{"formula": "MgHg5S2Te4", "sg": "P3m1", "case": "(0001) biaxial strain, ε = +1.2%", "xc": "PET-MAD-S 1.6+D3(BJ) (machine-learned potential)", "energy relative to the unstrained cell [meV/atom]": 1.942, "mean in-plane stress, positive in tension [GPa]": 0.833}
{"formula": "magnesium iron hydride", "sg": "Fm-3m", "case": "sheared by +2.25% between the [110] and [001] axes", "experimental value": "unstrained Mg2FeH6 (Fm-3m): highest zone-centre phonon = 1873 cm⁻¹ (Raman and inelastic neutron scattering)", "xc": "r2SCAN", "remark": "without LO-TO splitting", "highest zone-center phonon [cm-1]": 1983}
{"formula": "MnNi5", "sg": "Cmmm", "xc": "BEEF-vdW", "remark": "doubtful: it includes the strain energy of another functional's geometry", "formation energy [eV/atom]": -0.06}
{"formula": "pyrochlore Sc2Si2O7", "sg": "Fd-3m", "experimental value": "Sc2Si2O7 (C2/m): volume = 11.47 Å³/atom (diffraction)", "xc": "MACE-MPA-0 (machine-learned potential)", "volume [Å³/atom]": 9.4}